r2SCAN+rVV10 predicts that arsenic pentasulfide (As2S5) (space group Fdd2) has a mean atomic volume of 28 Å³ per atom.
r2SCAN predicts that CuAgF4 (space group P21/c) has a mean atomic volume of 13 Å³ per atom.
r2SCAN gives mercury indium sulfide (HgIn2S4) (space group Fd-3m) a mean atomic volume of 23 Å³ per atom. When it is measured, the volume is 22.57 Å³/atom (diffraction).
r2SCAN+U gives V2OF5 (space group P1) a mean atomic volume of 13 Å³ per atom.